Calculated properties

DFT (PBE) gives In2B (space group Pnnm, #58) a volume of 20 Å³ per atom.

rVV10 predicts that a freestanding sheet of GeBi2Te4 (space group R3m, #160) (1 layer) has a cleavage energy of 0.5 J/m².

HSE06+D3(BJ) gives ordered Sr0.5Ca0.5O(11-20) surface (space group P-6m2, #187) (6.8 Å film) an ionization energy of 3.0 eV.

DFT (PBE) predicts that SnSiGeO6 (space group P1) has a mean electronic relative permittivity of 3.006 and a long-wavelength refractive index (mean over directions) of 1.734.

DFT-LDA predicts that a chromium dopant on a germanium site (4-fold site) in Ge2SiN4 (space group R3m, #160) (1 in 8) has a calculated gap between filled and empty levels of 0.119 eV.

MACE-MPA-0 (machine-learned potential) gives Cs4BiNbCl12 (space group R-3m) (remark: doubtful: it relaxed to a cell whose proportions differ from the given one's by over 8%) a formation energy of -1.7 eV per atom.

PBE+D3(BJ) gives a freestanding sheet of ordered Bi2S0.5Se2.5 (space group C2/m, #12) (2 layers) an ionization energy of 5.6 eV.

PW91 predicts that ordered Hf0.5Ti0.5Si2(010) surface (space group Amm2, #38) (3.6 Å film) has a density of states within about 0.2 eV of the Fermi level of 0.901 states/eV per atom.

DFT (PBEsol) predicts that ordered Sc0.8In0.2N(010) surface (space group Immm, #71) (6.8 Å film) has an electron affinity of 3.2 eV.

HSE06 hybrid DFT gives the (11-20) surface of Al2NP (space group R3m) (3.5 Å film) an ionization energy of 6.5 eV.

DFT (PBEsol) predicts that NiCu(11-20) surface (space group P-6m2, #187) (3.7 Å film) has a magnetic moment of 0.3 μB per atom.

MACE-MPA-0 (machine-learned potential) predicts that CaYAgGe (space group C2/m, #12) has a lowest optical phonon at the zone centre (negative if imaginary) of 69.39 cm⁻¹.

DFT (PBEsol) predicts that the (001) surface of Zr3CN2 (space group Immm) (4.9 Å film) has a mean distance to the nearest neighbour of 2.230 Å, a distance between the film's outermost nuclei of 3.099 Å and a shortest distance between two atoms of 2.215 Å.

r2SCAN meta-GGA gives a bismuth dopant on an antimony site in Na3As-type Na3Sb (1 in 6) a lattice constant a of 5.343 Å, a lattice constant c of 9.505 Å, a mean distance from the doped site to its 11 nearest neighbours of 3.330 Å and a change in volume per atom of 0.595 %.

DFT (PBEsol) gives a freestanding sheet of GeBiSbS4 (space group R3m, #160) (2 layers) (remark: doubtful) an electron affinity of 5.1 eV.

DFT (PBE) predicts that tetragonal rutile VO2(100) surface (6.8 Å film) has a surface energy of 0.7 J/m².

DFT (PBE) gives L12 AuPd3(111) surface (space group Pm-3m, #221) (9.1 Å film) (remark: doubtful: it includes the strain energy of another functional's geometry) a surface energy of 1.2 J/m².

MACE-MPA-0 (machine-learned potential) predicts that a neutral aluminum-on-titanium antisite in TiTaCo3Al3 (space group P-4m2, #115) (32-atom cell, from the pure elements) has a formation energy of 0.1 eV.

PET-OMat-S (machine-learned potential) gives ordered CdSe0.5Te0.5(11-20) surface (space group R3m, #160) (4.5 Å film) a surface energy of 0.2 J/m².

DFT (PBE) gives L11 PtCu a formation energy of -0.2 eV per atom.

DFT (PBE) gives a nitrogen dopant on an oxygen site (site 2 of 4) in Ba2SrZr2SnO9 (space group Cmmm, #65) (1 in 18) a lattice constant a of 5.949 Å, a lattice constant b of 17.78 Å, a lattice constant c of 4.200 Å, a mean distance from the doped site to its 2 nearest neighbours of 2.130 Å and a change in volume per atom of 0.758 %.

DFT (PBEsol) predicts that ordered PdGe0.5Si0.5(100) surface (space group Pmn21, #31) (3.5 Å film) has a density of states within about 0.2 eV of the Fermi level of 0.422 states/eV per atom.

DFT-LDA predicts that Au(111) surface (space group Im-3m, #229) (16.2 Å film) has a calculated band gap of 0.0 eV. In experiments on bulk Au (Fm-3m), the band gap is 0 eV (a metal, no gap).

HSE06@PBE gives orthorhombic BaCl2(001) surface (4.7 Å film) an ionization energy of 8.8 eV.